DFT results

cubic FrH (Pm-3m); DFT (r2SCAN); elastic shear modulus: 9 GPa; elastic modulus: 22 GPa
trigonal N<sub>3</sub>ScTi<sub>2</sub> (P-3m1); DFT (r2SCAN); elastic shear modulus: 190 GPa; elastic modulus: 461 GPa
orthorhombic F<sub>3</sub>MnNa (Pnma); r²SCAN+U; elastic shear modulus: 29 GPa; elastic modulus: 75 GPa
monoclinic GaNb<sub>2</sub>O<sub>8</sub>Sc (Cm); DFT (r2SCAN); elastic shear modulus: 58 GPa; elastic modulus: 156 GPa
rhombohedral AsGaMgS (R3m); DFT (r2SCAN); elastic shear modulus: 31 GPa; elastic modulus: 80 GPa
tetragonal Cd<sub>5</sub>Cs<sub>2</sub>Se<sub>8</sub>Sn (P-42m); r²SCAN+rVV10; elastic shear modulus: 7 GPa; elastic modulus: 19 GPa
rhombohedral F<sub>6</sub>FeLa (R-3); r²SCAN+U; elastic shear modulus: 40 GPa; elastic modulus: 104 GPa
orthorhombic AlCrMgO<sub>4</sub> (Imma); r²SCAN+U; elastic shear modulus: 94 GPa; elastic modulus: 242 GPa
monoclinic AsK<sub>2</sub>LiO<sub>4</sub> (P2<sub>1</sub>/c); DFT (PBEsol); elastic shear modulus: 12 GPa; elastic modulus: 32 GPa
trigonal Ba<sub>2</sub>K<sub>3</sub>N (P-3m1); DFT (r2SCAN); elastic shear modulus: 3 GPa; elastic modulus: 7 GPa
rutile-type ZrO2 (P42/mnm); r²SCAN+rVV10; elastic shear modulus: 99 GPa; elastic modulus: 257 GPa; vs experimental value: ZrO2 (monoclinic, P21/c): shear modulus 96 GPa (polycrystal, 298 K); ZrO2 (phase not stated): Young's modulus 210 GPa (ceramic)
rhombohedral Ca<sub>6</sub>N<sub>14</sub>Ta<sub>7</sub> (R-3); DFT (r2SCAN); elastic shear modulus: 141 GPa; elastic modulus: 344 GPa
Y2Mg2Ru (I4/mmm); r²SCAN+rVV10; elastic shear modulus: 32 GPa; elastic modulus: 81 GPa
tetragonal AlLiMg<sub>2</sub>S<sub>4</sub> (I-4); DFT (r2SCAN); elastic shear modulus: 23 GPa; elastic modulus: 61 GPa
monoclinic In<sub>5</sub>Li<sub>5</sub>Ni<sub>3</sub>O<sub>15</sub>Zn<sub>2</sub> (C2); DFT (r2SCAN); elastic shear modulus: 76 GPa; elastic modulus: 194 GPa
zinc-blende AlAs (F-43m); DFT (PBEsol); elastic shear modulus: 40 GPa; elastic modulus: 101 GPa; vs experimental value: shear modulus 44 GPa, Young's modulus 116 GPa
monoclinic Bi<sub>2</sub>CdO (P2/m); DFT (r2SCAN); elastic shear modulus: 13 GPa; elastic modulus: 35 GPa
hexagonal NV (P6<sub>3</sub>/mmc); DFT (r2SCAN); elastic shear modulus: 231 GPa; elastic modulus: 567 GPa; vs experimental value: NV (Fm-3m): shear modulus 159 GPa (isotropic average); NV (cubic, Fm-3m): Young's modulus 380 GPa (298 K)
monoclinic Ga<sub>2</sub>KTe<sub>3</sub>Tl (P2/m); r²SCAN+rVV10; elastic shear modulus: 14 GPa; elastic modulus: 34 GPa
trigonal BeMgO<sub>2</sub> (P3m1); r²SCAN+U; elastic shear modulus: 71.8 GPa; elastic modulus: 188 GPa
trigonal B<sub>2</sub>C<sub>2</sub>LiNa (P-3m1); DFT (r2SCAN); elastic shear modulus: 129 GPa; elastic modulus: 301 GPa
Na3BO3 (P63/m); DFT (r2SCAN); elastic shear modulus: 29 GPa; elastic modulus: 75 GPa
Cd2Si3Se7S (Cm); DFT (r2SCAN); elastic shear modulus: 8 GPa; elastic modulus: 22 GPa
tetragonal Ba<sub>3</sub>NiO<sub>4</sub> (I4/mmm); r²SCAN+rVV10; elastic shear modulus: 39 GPa; elastic modulus: 104 GPa
tetragonal SbTa<sub>2</sub>W (P4<sub>2</sub>/mmc); r²SCAN+rVV10; elastic shear modulus: 114 GPa; elastic modulus: 293 GPa
triclinic K<sub>4</sub>O<sub>5</sub>Te (P-1); DFT (r2SCAN); elastic shear modulus: 25 GPa; elastic modulus: 63 GPa
MgB2 (I41/amd); DFT (r2SCAN); elastic shear modulus: 125 GPa; elastic modulus: 298 GPa; vs experimental value: MgB2 (P6/mmm): shear modulus 115.6 GPa (polycrystal, 295 K, resonant ultrasound spectroscopy), Young's modulus 273.5 GPa (ceramic, resonant ultrasound spectroscopy)
beta″-Al<sub>3</sub>Mg; DFT (r2SCAN); elastic shear modulus: 43 GPa; elastic modulus: 109 GPa
rock-salt NbC (Fm-3m); DFT (r2SCAN); elastic shear modulus: 215 GPa; elastic modulus: 524 GPa; vs experimental value: shear modulus 198 GPa (room-temperature experiment of Brown et al. 1966), Young's modulus 580 GPa
monoclinic Al<sub>3</sub>Be<sub>2</sub>Mn<sub>2</sub>Rh<sub>5</sub>Se<sub>16</sub> (P2/m); DFT (r2SCAN); elastic shear modulus: 39 GPa; elastic modulus: 103 GPa
tetragonal Co<sub>8</sub>Sn (I4/mmm); DFT (r2SCAN); elastic shear modulus: 84 GPa; elastic modulus: 219 GPa
Ba4Ca2LaAgHf8O24 (Pm); DFT (r2SCAN); elastic shear modulus: 89 GPa; elastic modulus: 225 GPa